Calculated properties

We ran PBEsol+D3(BJ) on the In2S2Se(100) surface (C2, #5) (14.8 Å slab) and found that its conduction band minimum below the vacuum level is 5.4 eV.
In the lab, GaAs (cubic, F-43m) shows an electron affinity of 4.07 eV. We ran DFT-PBEsol on the wurtzite GaAs(10-10) surface (13.7 Å slab) and found that its conduction band minimum below the vacuum level is 3.9 eV.
When a freestanding sheet of Ge2CrMoTe6 is calculated with DFT-HSE06, the conduction band minimum below the vacuum level is 4.6 eV.
We ran PBE+D3(BJ) on the In2GaP3(100) surface (I-4m2, #119) (4.1 Å slab) and found that its conduction band minimum below the vacuum level is 3.9 eV.
Measurements on BN (cubic, F-43m) find an electron affinity of -0.3 eV. When a sheet of BN (P-6m2) (1 layer) is calculated with DFT (LDA), the conduction band minimum below the vacuum level is 1.6 eV.
We ran DFT-PBEsol on the In3PAs2(11-20) surface (P3m1, #156) (8.5 Å slab) and found that its conduction band minimum below the vacuum level is 4.0 eV.
When the SrZrO3(100) surface (Pnma, #62) (5.8 Å slab) is calculated with DFT-r2SCAN, the conduction band minimum below the vacuum level is 1.4 eV.
Measurements on the (110) surface of GaP (F-43m) find an electron affinity of 3.45 eV (single crystal, (110) face, cleaved surface, approximate preliminary value, photoemission). We ran DFT-PBEsol on the (110) surface of zinc-blende GaP (F-43m) (5.8 Å film) and found that its conduction band minimum below the vacuum level is 5.1 eV.
We ran DFT (LDA) on a sheet of SnPtS4 (P2/m) (1 layer) and found that its conduction band minimum below the vacuum level is 5.1 eV.
We ran HSE06@PBE on the α-PbO2-type GeO2(100) surface (Pbcn, #60) (4.3 Å slab) and found that its conduction band minimum below the vacuum level is 5.8 eV.
When a freestanding sheet of GeBi2Se2Te2 (R3m, #160) (1-layer-thick film) is calculated with vdW-DF-C09 (remark: doubtful), the conduction band minimum below the vacuum level is 4.7 eV.
We ran DFT-PBEsol on the In3Ga3Sb2As4(010) surface (Cm, #8) (19.2 Å slab) and found that its conduction band minimum below the vacuum level is 4.3 eV.
When the orthorhombic LaTaO4(010) surface (14.7 Å slab) is calculated with DFT-PBEsol, the conduction band minimum below the vacuum level is 3.1 eV.
When the In3GaP2As2(010) surface (Cm, #8) (4.2 Å slab) is calculated with MS2, the conduction band minimum below the vacuum level is 3.6 eV.
We ran PBE+D3(BJ) on a freestanding sheet of GaS (R-3m, #166) (3 layers thick) and found that its conduction band minimum below the vacuum level is 3.9 eV.
When a freestanding sheet of W3Se5S is calculated with HSEsol (remark: doubtful), the conduction band minimum below the vacuum level is 3.3 eV.
We ran HSEsol on the (010) surface of Ag3In2BiO6 (C2/m) (15.3 Å film) and found that its conduction band minimum below the vacuum level is 3.1 eV.
We ran DFT-PBEsol on the In2GaN3(100) surface (Cmc21, #36) (15.6 Å slab) and found that its conduction band minimum below the vacuum level is 4.9 eV.
When the (010) surface of SiSn (Cm) (8.4 Å film, hydrogen-capped) is calculated with AM05, the conduction band minimum below the vacuum level is 3.4 eV.
Experimentally, SnSe (orthorhombic (GeS-type, Pnma)) has an electron affinity of 4.03 eV ((100) face, photoemission plus optical absorption). We ran SCAN on the rock-salt SnSe(001) surface (15.0 Å slab) and found that its conduction band minimum below the vacuum level is 3.8 eV.
When a freestanding sheet of NbMoReS6 (Cm, #8) (1-layer-thick film) is calculated with PBE+D3(BJ), the conduction band minimum below the vacuum level is 4.4 eV.
When the In2AlP2As(11-20) surface (P3m1, #156) (8.3 Å slab) is calculated with revTPSS, the conduction band minimum below the vacuum level is 3.9 eV.
When a freestanding sheet of SnSSe (Cm, #8) (1-layer-thick film) is calculated with PBE+D3(BJ) (remark: doubtful), the conduction band minimum below the vacuum level is 5.1 eV.
When the GaAlO3(100) surface (Pmn21, #31) (7.7 Å slab) is calculated with DFT-PBEsol (remark: doubtful: the cells may differ in a second way, such as a distortion that only some of them made, so their differences needn't come from the stated change), the conduction band minimum below the vacuum level is 4.2 eV.